{"formula": "TaPt2", "sg": "Cmcm, #63", "xc": "r2SCAN", "remark": "without LO-TO splitting", "highest zone-center phonon frequency [cm⁻¹]": 181}
{"formula": "SrLaPS", "sg": "R3m, #160", "xc": "r²SCAN+rVV10 and r²SCAN", "remark": "signs depend on the cell's orientation", "piezoelectric stress coefficient (e15) [C/m²]": -0.22, "piezoelectric stress coefficient (e22) [C/m²]": 0.16, "piezoelectric stress coefficient (e31) [C/m²]": -0.01, "piezoelectric stress coefficient (e33) [C/m²]": 0.00}
{"formula": "YAgSe2", "sg": "P212121, #19", "case": "holes", "xc": "HSE06 with spin–orbit coupling", "Seebeck coefficient at 300 K (doping 1e+18 per cm³) [μV/K]": 419, "Seebeck coefficient at 300 K (doping 1e+19 per cm³) [μV/K]": 226, "Seebeck coefficient at 300 K (doping 1e+20 per cm³) [μV/K]": 76, "Seebeck coefficient at 300 K (doping 1e+21 per cm³) [μV/K]": 31}
{"formula": "As2Se3", "sg": "C2/m", "case": "electrons", "xc": "r²SCAN with spin–orbit coupling", "remark": "The undoped crystal's own electrons and holes change the coefficient by 10 μV/K or more up to 10¹⁹ per cm³ at 900 K, and the second set's often at heavier doping and lower temperature too. Those values hang on the gap, and on giving electrons and holes the same relaxation time. r2SCAN usually makes a gap too narrow. HSE06 gives these bands a gap of 1.03 eV", "highest power factor over relaxation time (300 K) [×10¹⁰ W/(m K² s)]": 9.9, "highest power factor over relaxation time (600 K) [×10¹⁰ W/(m K² s)]": 26, "highest power factor over relaxation time (900 K) [×10¹⁰ W/(m K² s)]": 50}
{"formula": "Cu2SnSeS2", "sg": "Cmc21", "xc": "r²SCAN with spin–orbit coupling", "remark": "The undoped crystal's own electrons and holes change the coefficient by 10 μV/K or more up to 10¹⁹ per cm³ at 300 K, up to 10²⁰ at 600 K and up to 10²⁰ at 900 K, and the second set's often at heavier doping and lower temperature too. Those values, of which some even have their sign reversed, hang on the gap, and on giving electrons and holes the same relaxation time. r2SCAN usually makes a gap too narrow. HSE06 gives these bands a gap of 0.60 eV", "undoped Seebeck coefficient (c, 300 K) [μV/K]": -63, "undoped Seebeck coefficient (c, 600 K) [μV/K]": -43, "undoped Seebeck coefficient (c, 900 K) [μV/K]": -17}
{"formula": "Mg2Si5N8", "sg": "Cc", "case": "electrons", "xc": "r²SCAN with spin–orbit coupling", "Seebeck coefficient at 600 K (doping 1e+18 per cm³) [μV/K]": -476, "Seebeck coefficient at 600 K (doping 1e+19 per cm³) [μV/K]": -282, "Seebeck coefficient at 600 K (doping 1e+20 per cm³) [μV/K]": -113}
{"formula": "MgSiS3", "sg": "P21/m", "case": "at 600 K", "xc": "r²SCAN+rVV10", "frequency below which heat is carried (50%) [cm-1]": 64, "frequency below which heat is carried (90%) [cm-1]": 252}
{"formula": "La2ScSbO7", "sg": "Imma, #74", "xc": "r2SCAN", "rms displacement along one axis at 298 K (La) [Å]": 0.075, "rms displacement along one axis at 298 K (Sc) [Å]": 0.065, "rms displacement along one axis at 298 K (Sb) [Å]": 0.052, "rms displacement along one axis at 298 K (O) [Å]": 0.078}
{"formula": "Cu3VSeS3", "sg": "R3m, #160", "case": "n-type conduction", "xc": "r²SCAN with spin–orbit coupling", "remark": "The undoped crystal's own electrons and holes change the coefficient by 10 μV/K or more up to 10¹⁹ per cm³ at 900 K, and the second set's often at heavier doping and lower temperature too. Those values, of which some even have their sign reversed, hang on the gap, and on giving electrons and holes the same relaxation time. r2SCAN usually makes a gap too narrow. HSE06 gives these bands a gap of 1.88 eV", "Seebeck coefficient at 900 K (doping 1e+18 per cm³) [μV/K]": 75, "Seebeck coefficient at 900 K (doping 1e+19 per cm³) [μV/K]": -591, "Seebeck coefficient at 900 K (doping 1e+20 per cm³) [μV/K]": -426, "Seebeck coefficient at 900 K (doping 1e+21 per cm³) [μV/K]": -233}
{"formula": "Li2O2", "sg": "Pnma, #62", "xc": "r2SCAN", "remark": "without LO-TO splitting", "highest zone-center phonon frequency [cm⁻¹]": 873, "observed": "Li2O2 (P63/mmc): highest zone-centre phonon = 788 cm⁻¹ (powder, Raman)"}
{"formula": "RhSbP", "sg": "P21/c", "case": "at 300 K", "xc": "r2SCAN", "cubic forces at classical thermal displacements percent of harmonic": 13, "four phonon percent of heat carrying phonons scattering": 2, "tunnelling percent of conductivity": 0.00}
{"formula": "SrMnO2I", "sg": "Cmcm, #63", "xc": "r²SCAN+U", "mean phonon frequency (Sr) [cm-1]": 126, "mean phonon frequency (Mn) [cm-1]": 269, "mean phonon frequency (O) [cm-1]": 426, "mean phonon frequency (I) [cm-1]": 72}
{"formula": "KH2PO4", "sg": "Fdd2, #43", "xc": "r2SCAN", "largest shear thickness coupling k2 [%]": 0.5, "largest clamped film e31f [C/m²]": 0.11, "largest harvesting figure [GPa]": 0.28}
{"formula": "Tl3VSe4", "sg": "I-43m", "xc": "r²SCAN+rVV10", "formation energy [eV per atom]": -0.63}
{"formula": "Sb2Se3", "sg": "C2/m, #12", "case": "n-type conduction", "xc": "HSE06 with spin–orbit coupling", "highest power factor over relaxation time (with a coefficient of at least 100 microvolt per K, 300 K) [×10¹⁰ W/(m K² s)]": 14}
{"formula": "RbKZn2Sb2", "sg": "P-3m1, #164", "xc": "r²SCAN+rVV10", "rms displacement along one axis at 298 K (Rb) [Å]": 0.147, "rms displacement along one axis at 298 K (K) [Å]": 0.145, "rms displacement along one axis at 298 K (Zn) [Å]": 0.118, "rms displacement along one axis at 298 K (Sb) [Å]": 0.123}